DFT results

DFT-r2SCAN predicts that cubic Cr4 Ga1 S8 (F-43m) has a largest atomic magnetic moment of 2.64 Bohr magnetons, a Js of 0.53 T, a magnitude of the spin polarisation P at the Fermi energy of 100 % and a min(E_non-FM) − EFM of 15 meV per magnetic atom.
DFT-r2SCAN gives hcp cobalt a largest atomic magnetic moment of 1.89 Bohr magnetons, a Js of 1.92 T, a magnitude of the spin polarisation P at the Fermi energy of 68 % and a min(E_non-FM) − EFM of 141 meV per magnetic atom. Measurements on Co (P63/mmc) find an ordered moment of 1.71 μB (powder, for Co) and a saturation magnetisation of 1.759 T (300 K).
DFT-r2SCAN predicts that tetragonal Ca1 Gd1 Sb1 (I4/mmm) has a largest atomic magnetic moment of 7.57 Bohr magnetons, a Js of 1.02 T, a magnitude of the spin polarisation P at the Fermi energy of 29 % and a min(E_non-FM) − EFM of 6 meV per magnetic atom.
DFT-r2SCAN gives tetragonal Fe5 Ga2 Si1 (I4/mmm) a largest atomic magnetic moment of 2.62 Bohr magnetons, a Js of 0.00 T, a magnitude of the spin polarisation P at the Fermi energy of 0.00 % and a min(E_non-FM) − EFM of -37 meV per magnetic atom.
DFT-r2SCAN gives cubic Mg1 Ni6 Y12 (Im-3) (remark: the magnetic order is undecided) a largest atomic magnetic moment of 0.06 Bohr magnetons, a Js of 0.04 T, a magnitude of the spin polarisation P at the Fermi energy of 2 % and a min(E_non-FM) − EFM of 1 meV per magnetic atom.
r2SCAN+U predicts that orthorhombic Mn2 O8 V3 (Pca2_1) has a largest atomic magnetic moment of 4.10 Bohr magnetons, a Js of 1.05 T and a min(E_non-FM) − EFM of 1 meV per magnetic atom.
DFT-r2SCAN predicts that ZnMnFe4O8 (F-43m) has a largest atomic magnetic moment of 3.91 Bohr magnetons, a Js of 1.16 T and a min(E_non-FM) − EFM of -187 meV per magnetic atom. Experimentally, Mn0.5Zn0.5Fe2O4 (alloy, Fd-3m) has a saturation magnetisation of 0.25 T (ceramic).
DFT-HSE06 predicts that SrFeSbO5 (C2/c) has a largest atomic magnetic moment of 3.81 Bohr magnetons, a Js of 0.00 T and a min(E_non-FM) − EFM of -16 meV per magnetic atom.
DFT-HSE06 predicts that monoclinic Al1 Cu2 S3 (Cc) has a largest atomic magnetic moment of 0.29 Bohr magnetons and a Js of 0.10 T.
r2SCANh gives tetragonal Mo2 O6 W1 (P4_2/mnm) a largest atomic magnetic moment of 1.35 Bohr magnetons and a Js of 0.00 T.
DFT-r2SCAN predicts that CuCrTiS4 (Imma) has a largest atomic magnetic moment of 2.72 Bohr magnetons, a Js of 0.00 T, a magnitude of the spin polarisation P at the Fermi energy of 0.00 % and a min(E_non-FM) − EFM of -13 meV per magnetic atom.
r2SCAN+U gives trigonal Cl6 Mn1 Nb1 (P-31c) (remark: the magnetic order is undecided) a largest atomic magnetic moment of 4.50 Bohr magnetons, a Js of 0.32 T and a min(E_non-FM) − EFM of 1 meV per magnetic atom.
DFT-r2SCAN predicts that orthorhombic Co1 Li1 Mn1 O4 (Imma) has a largest atomic magnetic moment of 2.54 Bohr magnetons, a Js of 0.00 T and a min(E_non-FM) − EFM of -3 meV per magnetic atom.
r2SCAN+U gives orthorhombic Ca1 Cr2 O9 P2 (Pnma) (remark: the magnetic order is undecided) a largest atomic magnetic moment of 2.49 Bohr magnetons, a Js of 0.43 T and a min(E_non-FM) − EFM of 0.0 meV per magnetic atom.
revTPSS gives cubic Fe2 In1 Ti1 (Fm-3m) a largest atomic magnetic moment of 0.66 Bohr magnetons, a Js of 0.19 T, a magnitude of the spin polarisation P at the Fermi energy of 85 % and a min(E_non-FM) − EFM of 17 meV per magnetic atom.
DFT-r2SCAN gives monoclinic Bi1 Ca2 Ho1 Mn4 O12 (Pm) (remark: 4f moments left out) a largest atomic magnetic moment of 2.98 Bohr magnetons, a Js of 0.75 T, a magnitude of the spin polarisation P at the Fermi energy of 100 % and a min(E_non-FM) − EFM of 26 meV per magnetic atom.
DFT-r2SCAN predicts that monoclinic Cr5 Se8 (C2/m) has a largest atomic magnetic moment of 2.91 Bohr magnetons, a Js of 0.55 T, a magnitude of the spin polarisation P at the Fermi energy of 96 % and a min(E_non-FM) − EFM of 19 meV per magnetic atom.
r2SCANh predicts that gadolinium zirconate pyrochlore has a largest atomic magnetic moment of 6.88 Bohr magnetons, a Js of 0.00 T and a min(E_non-FM) − EFM of -2 meV per magnetic atom.
r2SCANh gives FeIrO4 (I41md) a largest atomic magnetic moment of 3.89 Bohr magnetons and a Js of 0.00 T.
DFT-r2SCAN gives monoclinic Mg2 O8 Ru3 (C2/m) (remark: the magnetic order is undecided) a largest atomic magnetic moment of 1.24 Bohr magnetons and a Js of 0.49 T.
DFT-r2SCAN predicts that CsCl-type MnNi has a largest atomic magnetic moment of 3.78 Bohr magnetons, a Js of 2.25 T, a magnitude of the spin polarisation P at the Fermi energy of 39 % and a min(E_non-FM) − EFM of 141 meV per magnetic atom.
DFT-r2SCAN predicts that tetragonal Al1 Ti2 Zn1 (P4/mmm) has a largest atomic magnetic moment of 0.86 Bohr magnetons, a Js of 0.00 T, a magnitude of the spin polarisation P at the Fermi energy of 0.00 % and a min(E_non-FM) − EFM of -23 meV per magnetic atom.
DFT-r2SCAN gives rhombohedral Co2 Fe7 Lu3 (R-3m) a largest atomic magnetic moment of 2.68 Bohr magnetons, a Js of 1.20 T, a magnitude of the spin polarisation P at the Fermi energy of 49 % and a min(E_non-FM) − EFM of 99 meV per magnetic atom.
DFT-r2SCAN gives tetragonal Mn3 Nb1 Ni12 (P4/mmm) (remark: the magnetic order is undecided) a largest atomic magnetic moment of 3.64 Bohr magnetons, a Js of 0.00 T, a magnitude of the spin polarisation P at the Fermi energy of 0.00 % and a min(E_non-FM) − EFM of 0.0 meV per magnetic atom.